First-principles data

compound	symmetry	system	method	remark	result	expt.
In5AgTe8	C2	P = 2 GPa	PBEsol	-	unit cell dimension a 8.605 Å; cell parameter along the b axis 12.13 Å; c-axis lattice parameter 8.617 Å; crystal density 6.287 g cm⁻³; average nearest-neighbor distance 2.752 Å; minimum first-shell distance around In 2.744 Å	-
In3Sc	Pm-3m	in the unit cell of LaIn3	LDA+U	doubtful	electronic density of states near the Fermi level (within about 0.2 eV) 0.516 states/eV per atom	-
Mg4SeTe3	Cm	(001)-plane biaxial strain: +3%, cell clamped out of plane	B3LYP	-	calculated E_g^dir 3.012 eV	-
Bi7Cs3Se12	Cm	-	PET-OMat-S+D3(BJ) (machine-learned potential)	-	mean atomic volume 32.8 Å³ per atom	volume = 33.29 Å³/atom (293 K, diffraction)
MoW	R3	(10-10)-plane biaxial strain: -3.6%, cell clamped out of plane	r²SCAN	-	average nearest-neighbor distance 2.525 Å; minimum first-shell distance around W 2.447 Å; longest W bond length in the first coordination shell 3.082 Å	-
Nb2AsP	Imm2	+1% biaxial strain in the (001) plane	TPSS	-	calculated E_gap 0.00 eV	-
Mo4S7Se	R3m	in the unit cell of Sn4S7Se	PBE	doubtful: the gap is so narrow that the bands may be crossed or inverted	calculated E_gap 0.03 eV	-
Hf2PbSnO6	Amm2	ε_biax = -1% in the (010) plane	PBE	-	electron effective mass m* 0.34 m_e	-
elemental ruthenium (Ru)	-	ε_biax = +0.75% in the (10-10) plane	EAM (force field)	-	ΔE vs. the undeformed cell 2.033 meV per atom; direction-averaged in-plane stress σ_ip (positive for tension) 1.969 GPa	-
HfSiO4	I-4m2	+0.75% biaxial strain in the (001) plane	GW (G0W0@PBE)	-	calculated E_gap 6.27 eV	unstrained HfSiO4 (amorphous): band gap = 6.0 eV
Ge2As2STe4	Cm	-	PET-OMAD-S (machine-learned potential)	without LO-TO splitting	highest-frequency Γ mode without LO–TO splitting 255 cm-1	-
MoTaHfC3	C2	-	PBE	-	electronic density of states near the Fermi level (within about 0.4 eV) 0.396 states/eV per atom	-
1T-TaSe2	P-3m1	-	PBE+D3(BJ)	-	mean atomic volume 21.0 Å³ per atom	TaSe2 (P63/mmc): volume = 21.58 Å³/atom (diffraction)
SnSSe	R3m	uniaxially strained by +1.6% along [1-100], zero transverse strain	PBEsol	-	ΔE vs. the undeformed cell 1.379 meV per atom; uniaxial stress (+ tensile, − compressive) 1.151 GPa	-
MoW2S6	-	two-dimensional (2D) nanosheet, uniaxially strained by +2.4% along a shortest lattice vector	Stillinger-Weber (force field)	-	ΔE vs. the undeformed cell 5.593 meV per atom; uniaxial stress (tension positive) 2.604 N/m	-
TaZrYLu	Pmm2	-	r²SCAN	-	mean atomic volume 24.7 Å³ per atom	-
TiTa5C6	C2/m	ε_biax = +2.4% in the (001) plane	PBEsol	-	electronic density of states near the Fermi level (within about 0.4 eV) 0.314 states/eV per atom; ΔE vs. the undeformed cell 24.20 meV per atom; direction-averaged in-plane stress σ_ip (positive for tension) 14.48 GPa	-
silver antimony diselenide (AgSbSe2)	P4/mmm	-	r2SCAN+D4	-	electronic density of states near the Fermi level (within about 0.2 eV) 0.266 states/eV per atom; mean Fermi velocity ⟨v_F⟩ 4.033 10⁵ m/s	-
SnMgCTe	R3m	-	rSCAN	doubtful: it includes the strain energy of another functional's geometry	heat of formation 0.47 eV atom⁻¹	-
Pb4SSe3	Pmmm	-	PET-OMAD-S (machine-learned potential)	-	polycrystalline shear modulus in the Voigt-Reuss-Hill approximation 22.79 GPa; E_Hill 59.16 GPa	-
lead metastannate (PbSnO3)	Amm2	-	r2SCAN+rVV10	doubtful: it includes the strain energy of another functional's geometry	heat of formation -1.72 eV atom⁻¹	-
Sn8AuSb	C222	-	PBE	-	longest Sn bond length in the first coordination shell 3.387 Å	-
rock-salt hafnium(III) nitride	-	-	PBEsol	-	heat of formation -2.04 eV atom⁻¹	formation enthalpy = -88.2 kcal/mol (B1, 298 K)
FeNi3	Pmmn	ε_biax = +2% in the (001) plane	PBE	-	mean atomic volume 11.4 Å³ per atom	unstrained FeNi3 (Pm-3m): volume = 11.14 Å³/atom (diffraction)